| Compound | Space group | Case | expt. | Theory | Calculated VBM–CBM gap [eV] |
|---|---|---|---|---|---|
| Gd$_{2}$Ti$_{1.5}$Ru$_{0.5}$O$_{7}$ | Fd$\bar{3}$m, cubic | disordered solid solution | - | HSE06 | 1.97 |
| Cu2CdSnTe3S | I-42m | random alloy | - | HSE06 | 0.70 |
| AgGa$_{0.5}$In$_{0.5}$Se$_{2}$ | I$\bar{4}$2d, tetragonal | disordered solid solution | undoped AgIn0.5Ga0.5Se2 (alloy, I-42d): band gap = 1.4 eV (optical transmission edge) | HSE06 | 1.15 |
| Zn$_{2}$SiO$_{4}$-III | - | - | Zn2SiO4 (willemite, R-3): band gap = 5.4 eV | r²SCAN | 3.37 |
| Hf0.938V0.062O2 | P21/c | random alloy | - | HSE06 | 3.14 |
| LaSc$_{0.625}$Ti$_{0.375}$O$_{3}$ | Pnma, orthorhombic | disordered solid solution | - | HSE06 | 2.25 |
| HfSe$_{0.222}$S$_{1.778}$ | P$\bar{3}$m1, trigonal | disordered solid solution | - | HSE06 | 1.74 |
| YFe$_{0.5}$Ti$_{0.5}$O$_{3}$ | Pnma, orthorhombic | disordered solid solution | - | HSE06 | 1.70 |